{"compound": "ruthenium molybdenum nitride (RuMoN₂)", "space_group": "P3̄m1, no. 164", "method": "GGA-PBE", "volume [Å³/atom]": 10}
{"compound": "rubidium fluoride (RbF)", "space_group": "Fm3̄m, no. 225", "method": "SCAN", "volume [Å³/atom]": 22, "experimental value": "volume 22.43 Å³/atom (diffraction)"}
{"compound": "zinc bismuth sulfide (Zn₄Bi₂S)", "space_group": "P4/mmm, no. 123", "method": "PBE+D3", "volume [Å³/atom]": 25}
{"compound": "Mg₃AsBi", "space_group": "Cmme, no. 67", "system": "at p = 4 GPa", "method": "GGA-PBE", "volume [Å³/atom]": 24}